Pr2NBi (P4/nmm): calculated and measured properties

Lattice constant c. Calculations give 9.086 Å with GGA-PBEsol. In the lab it is 9.295 Å.

Lattice constant a. Calculations give 4.619 Å with GGA-PBEsol. In the lab it is 4.718 Å.